Simulation summary

trigonal HgPbSTe (P3m1, #156) / mBJ / calculated energy band gap 0.78 eV
InGaSe2, sheet / HSE / calculated lowest direct bandgap 2.530 eV
orthorhombic Al2Pt2Co2NbTi (Pmmm, #47), 1:1 superlattice / GGA-PBEsol / calculated energy band gap 0.00 eV
gallium telluride, 2D sheet / r²SCAN (remark: doubtful: it includes the strain energy of another functional's geometry) / formation energy -0.44 eV atom⁻¹
orthorhombic Ni2CrMnAs2 (Pmm2, #25), 1:1 superlattice / PET-OMat-S (machine-learned potential) / incompressibility 110 GPa
trigonal FeCrCN (P3m1, #156), 2:2 superlattice / GGA-PBE / mass density 5.703 g/cm^3 / avg. NN distance rNN 1.933 Å / cell parameter a 3.347 Å / cell length c 8.033 Å / mean interatomic distance between nitrogen and its 4 nearest neighbouring atoms 1.952 Å / mean interatomic distance between carbon and its 4 nearest neighbouring atoms 1.936 Å
SnSSe, 2D sheet, bilayer, 180° twist, Se on top of Sn / PET-MAD-S 1.6+D3(BJ) (machine-learned potential) / interlayer binding energy of the bilayer 0.284 J/m^2
tetragonal SnTaSr2O6 (P4/mmm, #123) / r²SCAN / V/N 13.6 Å3/atom
AgAuTl2O4 (P-6m2) / GGA-PBEsol / mass density 9.986 g/cm^3 / avg. NN distance rNN 2.090 Å / cell parameter a 3.441 Å / cell length c 12.61 Å / mean interatomic distance between thallium and its 6 nearest neighbouring atoms 2.283 Å
monoclinic GaAlNP (Pc, #7), 2:2 superlattice / GGA-PBE / V/N 15.7 Å3/atom
rhombohedral WNbS2Te2 (R3m, #160), 2:2 superlattice / PBE+D3(BJ) / mass density 7.896 g/cm^3 / avg. NN distance rNN 2.547 Å / cell parameter a 3.395 Å / cell length c 75.35 Å / mean interatomic distance between tungsten and its 6 nearest neighbouring atoms 2.583 Å / mean interatomic distance between niobium and its 6 nearest neighbouring atoms 2.617 Å
CsSnClBr2 (Pmmm) / AM05 / calculated energy band gap 1.86 eV; vs experiment: CsSnClBr2 (alloy, Pm-3m): band gap = 2.1 eV (diffuse reflectance)
bismuth(III) selenide, 2D sheet, parallel bilayer, Se-on-Bi stacking / PBE+D4 / electron affinity 5.02 eV
FeCo2Mn (P4/mmm) / r²SCAN / net spin moment 2.40 μB/atom
trigonal AlWN2 (P3m1, #156) / SevenNet-l3i5 (machine-learned potential) / V/N 11.4 Å3/atom
trigonal InGaNAs (P3m1, #156) / PET-OMat-S (machine-learned potential) / elastic tensor component C44 26.57 GPa / Γ-point frequency of the computational cell's topmost phonon branch 500.0 cm^-1
tetragonal ordered Sn0.5Ge0.5C (P-4m2, #115) / GGA-PBEsol / V/N 13.8 Å3/atom
PtSSe, 2D sheet, bilayer, 180° twist, Se on top of Pt / GGA-PBE (remark: doubtful) / electron affinity 5.40 eV
hexagonal ordered CsVI1.5Br1.5 (P-6m2, #187), 1:1 superlattice / LDA+U / net spin moment 0.60 μB/atom
trigonal ordered Mo0.5W0.5N (P3m1, #156), 2:2 superlattice / GGA-PBEsol / calculated energy band gap 0.00 eV
cadmium bromide, 2D sheet, bilayer, parallel stacking, Br above subsurface Br / DFT-LDA / calculated energy band gap 2.97 eV
L10 PdNi, 1:1 superlattice / GGA-PBE / density of states within about 0.4 eV of the Fermi energy 1.530 states/eV per atom / spin polarisation in the vicinity of the Fermi level -60.84 % / maximum atom-resolved spin moment 0.778 μB
orthorhombic scandium tantalate (Cmmm, #65) / r²SCAN / calculated energy band gap 2.98 eV
TiPtGe2 (Pmn21) / GGA-PBE / density of states within about 0.4 eV of the Fermi energy 0.454 states/eV per atom